DFT results

FeCo$_{4}$Zn$_{3}$ (P4/mmm, No. 123) / PBEsol+DMFT / largest local d moment surviving at long times in the paramagnet 2.367 μ_B / largest instantaneous d-shell moment m$_{inst}$ 2.642 μ_B
MgAg2GeSe4 (I-4), +0.8% uniaxial strain along [100] / DFT (LDA) / E$_{strain}$ 0.157 meV atom⁻¹ / uniaxial normal stress (compression negative) 0.255 GPa
dilithium peroxide (P$\bar{6}$m2, No. 187), at 4 GPa / DFT-PBEsol / lowest zone-center optical phonon frequency (negative if imaginary) 237.5 1/cm / basal-plane (⊥ c) lattice thermal conductivity at T = 300 K 7.331 W m⁻¹ K⁻¹
HfZrTi2P2 (I4mm) / DFT-r2SCAN / formation energy from the elements -1.2 eV atom⁻¹
cubic BZO / r2SCAN+D3(BJ)-ATM / mean atomic volume 15 A^3/atom [lab value: volume = 14.73 Å³/atom (diffraction)]
iron digermanide (I4/mcm, No. 140), +0.8% biaxial strain in the (110) plane / HSEsol / mean atomic volume 15 A^3/atom
AlPS3Se (P1), -0.8% biaxial strain in the (001) plane / DFT-r2SCAN / lowest zone-center optical phonon frequency (negative if imaginary) 83.44 1/cm / ε$_{∞}$ (isotropic average) 5.031 / orientationally averaged refractive index in the long-wavelength limit 2.243
ZrPdAg2 (I4/mmm) / SevenNet-l3i5 (machine-learned potential) / lowest zone-center optical phonon frequency (negative if imaginary) 80.75 1/cm